DFT results

Within PET-OMat-S (machine-learned potential), CrV₃ (C2/m, #12) is found to have a volume per atom of 13 Å^3/atom.

Au₂Pd₃NiTa₂ (C222, #21) was studied in r²SCAN, where its volume per atom equals 15 Å^3/atom.

Within HSE, AlInTe₃ (Cc, #9) is found to have a volume per atom of 35 Å^3/atom.

Within GGA-PBEsol, SrTeH₂F₄ (P1̄, #2) is found to have a volume per atom of 22 Å^3/atom.

Within HSE06+D3, AlGa3Te10 (P1) is found to have a volume per atom of 33 Å^3/atom.

Within MACE-MPA-0 (machine-learned potential), Sn₅Si₆Ge (P1, #1) is found to have a volume per atom of 23 Å^3/atom.

Ni₅S₅O₃ (Cm, #8) was studied in GGA-PBEsol, where its volume per atom equals 13 Å^3/atom.

Co₅W (P6̄2m, #189) was studied in EAM (force field), where its volume per atom equals 12 Å^3/atom.

Zr2MoAu (P4/mmm) was studied in r²SCAN, where its volume per atom equals 19 Å^3/atom.

Within rigid-ion Morse (force field), SrSiO₃ (strontium metasilicate) (Pna2₁, #33) is found to have a volume per atom of 18 Å^3/atom. Experiment gives SrSiO3 (C2/c) a volume of 14.92 Å³/atom (293 K, diffraction).

Pd3Al (Pm-3m) was studied in mBEEF, where its volume per atom equals 14 Å^3/atom.

Ca₆Si₂SO (C2/m, #12) was studied in r²SCAN, where its volume per atom equals 24 Å^3/atom.

orthorhombic zinc tin nitride (Pna2₁, #33) was studied in r²SCAN, where its volume per atom equals 14 Å^3/atom.

Within r²SCAN, WRaF₆ (R3̄m, #166) is found to have a volume per atom of 16 Å^3/atom.

TaW4Mo4 (I4/mmm) was studied in EAM (force field), where its volume per atom equals 16 Å^3/atom.

Within HSE, BiPt₈ (C2/m, #12) is found to have a volume per atom of 16 Å^3/atom.

PbSnS2 (C2/m) was studied in r²SCAN, where its volume per atom equals 26 Å^3/atom.

Within EAM (force field), Fe4Pt3Co (P-1) is found to have a volume per atom of 12 Å^3/atom.

Pb2TiZrO6 (Pmm2) was studied in SevenNet-0 (machine-learned potential), where its volume per atom equals 14 Å^3/atom.

Zn₃BeS₄ (P4̄3m, #215) was studied in HSE, where its volume per atom equals 18 Å^3/atom.

CoFe₃Mn₃ (R3m, #160) was studied in r²SCAN (remark: not the ground state; doubtful), where its volume per atom equals 13 Å^3/atom.

CdAg₂SiSeTe₃ (P1, #1) was studied in HSE, where its volume per atom equals 30 Å^3/atom.

InRhF6 (C2/m) was studied in rVV10, where its volume per atom equals 14 Å^3/atom.

ordered Sr₁.₅Ca₀.₅AuO₂Cl (Pm, #6) was studied in HSE, where its volume per atom equals 21 Å^3/atom.

AgMoCaSrO₆ (Cm, #8) was studied in GGA-PBEsol, where its volume per atom equals 13 Å^3/atom.

Cr₆ZrP₄ (P6̄m2, #187) was studied in SevenNet-l3i5 (machine-learned potential), where its volume per atom equals 13 Å^3/atom.

Within HSE, Hf2PtPdGe2 (Cm) is found to have a volume per atom of 19 Å^3/atom.

Within GGA-PBEsol, ordered Hf₂In₀.₂₅Ga₀.₂₅Al₀.₅N (Imm2, #44) is found to have a volume per atom of 16 Å^3/atom.

CdZn4Se2Te3 (R3m) was studied in r²SCAN, where its volume per atom equals 27 Å^3/atom.

PtGeSe (Pca2₁, #29) was studied in HSE, where its volume per atom equals 18 Å^3/atom. In experiments on it, the volume is 18.24 Å³/atom (diffraction).

Within GGA-PBEsol, Ni₂Pd₆FeMn₇ (C2, #5) (remark: not the ground state) is found to have a volume per atom of 14 Å^3/atom.

ordered YIn₀.₂₅Ga₀.₇₅Al₂ (I4/mmm, #139) was studied in HSE, where its volume per atom equals 20 Å^3/atom.